pyrite-type SnO2 (space group Pa-3); r2SCAN+rVV10; longitudinal speed of sound in a polycrystal: 7.254 km/s; transverse speed of sound in a polycrystal: 3.993 km/s; elastic Debye temperature: 595.0 K; vs lab value: SnO2 (P42/mnm): transverse speed of sound 3.75 km/s (polycrystal, ultrasonic); SnO2 (rutile, P42/mnm): longitudinal speed of sound 6.91 km/s (polycrystal), Debye temperature 563 K
ZnCd3S3Se (space group Amm2); DFT-PBE; longitudinal speed of sound in a polycrystal: 4.107 km/s; transverse speed of sound in a polycrystal: 2.020 km/s; elastic Debye temperature: 229.9 K
In6Ga6As2PSb9 (space group P1); PET-MAD-S 1.6+D3(BJ) (machine-learned potential); longitudinal speed of sound in a polycrystal: 3.922 km/s; transverse speed of sound in a polycrystal: 2.186 km/s; elastic Debye temperature: 234.6 K
SSeTe2Zn4 (space group P-42m); DFT-PBEsol; longitudinal speed of sound in a polycrystal: 4.218 km/s; transverse speed of sound in a polycrystal: 2.248 km/s; elastic Debye temperature: 258.4 K
diamond cubic Si (space group Fd-3m); SCAN; longitudinal speed of sound in a polycrystal: 9.144 km/s; transverse speed of sound in a polycrystal: 5.529 km/s; elastic Debye temperature: 670.6 K; vs lab value: longitudinal speed of sound 8433 m/s, or 8.433 km/s (diamond structure), transverse speed of sound 5.32 km/s (298 K, quasi-isotropic), Debye temperature 625 K (approximate value)
ordered In0.25Ga0.75Sb (space group P-43m); PET-OMat-S (machine-learned potential); longitudinal speed of sound in a polycrystal: 3.764 km/s; transverse speed of sound in a polycrystal: 2.156 km/s; elastic Debye temperature: 225.5 K
ZnO (space group F-43m); SevenNet-l3i5 (machine-learned potential); longitudinal speed of sound in a polycrystal: 5.870 km/s; transverse speed of sound in a polycrystal: 2.677 km/s; elastic Debye temperature: 388.2 K; vs lab value: ZnO (P63mc): longitudinal speed of sound 6.4 km/s (300 K), transverse speed of sound 2.72 km/s, Debye temperature 415 K
Cd3STe3Zn (space group R3m); DFT-PBEsol; longitudinal speed of sound in a polycrystal: 3.509 km/s; transverse speed of sound in a polycrystal: 1.704 km/s; elastic Debye temperature: 183.4 K
CaAg (space group R-3m); PET-OMat-S (machine-learned potential); longitudinal speed of sound in a polycrystal: 3.395 km/s; transverse speed of sound in a polycrystal: 1.714 km/s; elastic Debye temperature: 193.8 K
ScAlO3 (space group R3c); r2SCAN+rVV10; longitudinal speed of sound in a polycrystal: 9.169 km/s; transverse speed of sound in a polycrystal: 5.196 km/s; elastic Debye temperature: 806.9 K; vs lab value: ScAlO3 (perovskite, Pnma): longitudinal speed of sound 10.08 km/s (isotropic aggregate), transverse speed of sound 5.72 km/s (isotropic aggregate value)
AlAs2Ga6InSb6 (space group Imm2); PET-MAD-S 1.6 (machine-learned potential); longitudinal speed of sound in a polycrystal: 4.062 km/s; transverse speed of sound in a polycrystal: 2.303 km/s; elastic Debye temperature: 250.4 K
cubic SrTiO3 (space group Pm-3m); DFT-PBEsol; longitudinal speed of sound in a polycrystal: 8.156 km/s; transverse speed of sound in a polycrystal: 4.766 km/s; elastic Debye temperature: 690.1 K; vs lab value: longitudinal speed of sound 8.03 km/s (perovskite, isotropic aggregate value), transverse speed of sound 4.78 km/s (perovskite structure, polycrystal), Debye temperature 689.6 K (perovskite, cubic, 298 K, from elastic constants, Hill average of single-crystal constants, ultrasonic pulse)
Al6AsN3P2 (space group P31m); PET-OMAD-S (machine-learned potential); longitudinal speed of sound in a polycrystal: 7.494 km/s; transverse speed of sound in a polycrystal: 3.862 km/s; elastic Debye temperature: 518.8 K
AlIn3P2Sb2 (space group Cm); PET-MAD-S 1.6 (machine-learned potential); longitudinal speed of sound in a polycrystal: 4.284 km/s; transverse speed of sound in a polycrystal: 2.333 km/s; elastic Debye temperature: 253.2 K
rock-salt SnTe (space group Fm-3m); PET-MAD-S 1.6 (machine-learned potential); longitudinal speed of sound in a polycrystal: 3.207 km/s; transverse speed of sound in a polycrystal: 1.793 km/s; elastic Debye temperature: 186.1 K; vs lab value: longitudinal speed of sound 3005 m/s, transverse speed of sound 1838 m/s, Debye temperature 132 K (cubic)
GeSi8Sn3 (space group P31m); PET-OMat-S (machine-learned potential); longitudinal speed of sound in a polycrystal: 5.647 km/s; transverse speed of sound in a polycrystal: 3.319 km/s; elastic Debye temperature: 378.4 K